Q: What does GGA-PBE give for rock salt CaS in #225?
A: The energy of formation is -2.17 eV/atom.
In experiments on it, the formation enthalpy is -113.8 kcal/mol, or -2.467 eV/atom (298 K).

Q: What does B3LYP give for WCa3O6 in #14?
A: The energy of formation is -3.06 eV/atom.
Measurements on it find a formation enthalpy of -2930 kJ/mol (298 K, thermochemical tables).

Task: estimate the BLYP result for CsCl-type AuCs.
Answer: energy of formation -0.65 eV/atom

Task: estimate the vdW-DF-cx result for CdTl4I6 in #128.
Answer: energy of formation -0.61 eV/atom

Q: What does rVV10 give for K2S in Fm-3m?
A: The energy of formation is -1.18 eV/atom.
Experimentally, it has a formation enthalpy of -380.6 kJ/mol (powder, 298.15 K, National Bureau of Standards selected value from evaluated thermochemical measurements).

Q: What does HSEsol give for Fe4O5 in #63?
A: The energy of formation is -1.64 eV/atom.

Task: estimate the HSE06, corrected for spin-orbit coupling result for B1 YSb.
Answer: energy of formation -1.38 eV/atom
Experiment gives it a formation enthalpy of -249.3 kJ/mol (powder, high-temperature direct synthesis calorimetry).

Q: What does GGA-PBE give for tetragonal Mo5Si3 in #140?
A: The energy of formation is -0.40 eV/atom.
In the lab, Mo5Si3 (I4/mcm) shows a formation enthalpy of -314 kJ/mol (at 298 K, by combustion calorimetry).

Q: What does MS2 give for SnGa2GeS6 in #43?
A: The energy of formation is -0.56 eV/atom.

Q: What does HSE give for Ag2Mo2O7 in P-1 (remark: it relaxed far from the starting structure)?
A: The energy of formation is -1.44 eV/atom.

Task: estimate the BLYP result for 1:2 ordered perovskite Nb2MgBa3O9.
Answer: energy of formation -3.05 eV/atom

Task: estimate the optB88-vdW result for sulvanite Cu3VS4 in P-43m.
Answer: energy of formation -0.65 eV/atom

Q: What does DFT-LDA give for CrB-type NbB in #63?
A: The energy of formation is -0.83 eV/atom.

Task: estimate the r²SCAN result for EuLi2GeS4 in #121.
Answer: energy of formation -1.41 eV/atom

Q: What does r²SCAN, corrected for spin-orbit coupling give for AuHf2 in #139?
A: The energy of formation is -0.48 eV/atom.

Q: What does r²SCAN-L give for PtPr in #62?
A: The energy of formation is -1.22 eV/atom.
When PtPr (Cmcm) is measured, the formation enthalpy is -206.9 kJ/mol, or -1.072 eV/atom (298 K, high temperature calorimetry).